{"formula": "K2IrCl5·H2O", "sg": "Pnma", "xc": "r2SCAN with spin–orbit coupling", "r2SCAN+SOC band gap [eV]": 2.01}
{"formula": "empressite (AgTe)", "xc": "r2SCAN with spin–orbit coupling", "r2SCAN+SOC band gap [eV]": 0.49, "experiment": "band gap = 0.73 eV (orthorhombic)"}
{"formula": "GeB2O5", "sg": "P1, #1", "xc": "r2SCAN with spin–orbit coupling", "r2SCAN+SOC band gap [eV]": 5.49}
{"formula": "FrSc(SeO4)2", "sg": "P-3", "xc": "r2SCAN with spin–orbit coupling", "r2SCAN+SOC band gap [eV]": 4.79}
{"formula": "HgLiNaBr4", "sg": "Imma, #74", "xc": "r2SCAN with spin–orbit coupling", "r2SCAN+SOC band gap [eV]": 2.09}
{"formula": "Cs2PdSe2O6", "sg": "C2/m, #12", "xc": "r2SCAN with spin–orbit coupling", "r2SCAN+SOC band gap [eV]": 1.89}
{"formula": "AgBiSe2", "sg": "I41/amd", "xc": "r2SCAN with spin–orbit coupling", "r2SCAN+SOC band gap [eV]": 0.00, "experiment": "AgBiSe2 (P-3m1): band gap = 0.6 eV (at an unstated temperature)"}
{"formula": "K4RbH5", "sg": "C2/m, #12", "xc": "r2SCAN with spin–orbit coupling", "r2SCAN+SOC band gap [eV]": 3.72}